{"formula": "Al3As2Sb", "sg": "No. 6", "xc": "GGA-PBE", "lowest optical phonon at the zone centre (negative if imaginary) [cm⁻¹]": 51.33}
{"formula": "NiSi3P4", "sg": "I-42m", "case": "+1.5% uniaxial strain along [110]", "xc": "LDA", "volume [Å³ per atom]": 17.2, "experiment": "unstrained NiSi3P4 (I-42m): volume 17.22 Å³/atom (diffraction)"}
{"formula": "Fe3AlO6", "sg": "No. 146", "xc": "GGA-PBE", "lattice constant a [Å]": 4.975, "lattice constant c [Å]": 13.71, "density [g/cm³]": 4.924, "mean distance to the nearest neighbour [Å]": 1.913, "shortest distance from Al to its first shell of neighbours [Å]": 1.886, "longest distance from Al to its first shell of neighbours [Å]": 1.981}
{"formula": "LiNO3", "sg": "No. 167", "xc": "MACE-MPA-0 (machine-learned potential)", "bulk modulus [GPa]": 43, "experiment": "bulk modulus 40 GPa"}
{"formula": "KLiO", "sg": "No. 194", "xc": "MACE-MPA-0 (machine-learned potential)", "formation energy [eV per atom]": -1.44}
{"formula": "RbScTi2O6", "sg": "I-42m", "case": "at 5 GPa", "xc": "r²SCAN", "change in volume [%]": -2.455}
{"formula": "CdMg3Sn2O8", "sg": "No. 44", "case": "+0.75% shear strain between [010] and [100]", "xc": "GGA-PBEsol", "mean electron effective mass [electron masses]": 0.26}
{"formula": "Bi3Sb", "sg": "R3m", "xc": "PBEsol+D3(BJ)", "volume [Å³ per atom]": 32.2}
{"formula": "NaLaHf2O6", "sg": "No. 123", "xc": "GGA-PBE", "remark": "doubtful", "hole mass (harmonic mean over directions) [m_e]": 1.642}
{"formula": "LiMg2O4", "sg": "No. 74", "xc": "GGA-PBEsol", "volume [Å³ per atom]": 9.7}
{"formula": "CaMn2Pb2", "sg": "No. 139", "xc": "GGA-PBE", "remark": "not the ground state", "volume [Å³ per atom]": 25.4}
{"formula": "Li8HfO6", "sg": "R-3", "xc": "PBE0@PBE", "theoretical smallest direct gap [eV]": 8.161}